Simulation summary

alpha-PbO2; HSE06 hybrid DFT; calculated E_gap: 0.2 eV [measured: PbO2 (β, P42/mnm): optical gap = 1.7 eV]
MoW11O36 in #47; HSE06 hybrid DFT; calculated E_gap: 1.6 eV
fluorite-type Al2Cu; DFT (PBEsol); bulk modulus K: 106 GPa [measured: Al2Cu (I4/mcm): bulk modulus = 117 GPa (powder, equation of state fit)]
MnTi2O4 in I41/a; r²SCAN+U; bulk modulus K: 163 GPa
Ga2Zr6C in #14, dilute Os solute; r2SCAN meta-GGA; ΔH_sol(Os): -1.00 eV; enthalpy of solution of Os at saturation: 0.25 eV; Os solute misfit volume ΔV: 0.0 Å3
AlY3Se6 in #36, (221) facet; r²SCAN+rVV10; surface energy per unit area: 0.7 J/m2
double perovskite MgCa2TeO6, (10-1) facet; r²SCAN+rVV10; surface energy per unit area: 1.7 J/m2
Hf3Al3C5 in P63/mmc, (0001) surface; RPBE (remark: on the Al side of (0001), with the saddle 0.32 eV below the gas); activation barrier Ea for dissociating gaseous CO on the surface, calculated with the RPBE functional: 0.00 eV